compound  symmetry  case  observed  method  calculated direct gap E$_{g}$,dir [eV]
GaP (gallium monophosphide)  -  slab model of the (10$\bar{1}$0) surface, thickness: approx. 10 Å  -  PBE0@PBE  2.907
In2TeSe  P63mc  sheet, 2 layers  -  PBEsol+D3  0.921
MgZn$_{2}$S$_{3}$  Cm  -  -  PBE  2.608
rock salt aluminium nitride  -  -  AlN (F-43m): smallest direct gap = 5.93 eV (film, spectroscopic ellipsometry)  HSE06+D3(BJ)  7.179
(0 0 1)-oriented B1 zinc monoxide surface  -  10.7 Å slab  bulk ZnO (P63mc): band gap = 3.2 eV (300 K)  MS2  2.358
NaMgF3  Pnma  (001) surface, 8.0 Å film  -  PBEsol  5.785
MgSnN2  P3m1  (11-20) surface, 8.6 Å film  bulk MgSnN2 (alloy, Fm-3m): band gap = 2.3 eV  PBEsol  0.188
(11$\bar{2}$0)-oriented MgCdSSe surface  P3m1  8.3 Å slab  -  r2SCAN  2.656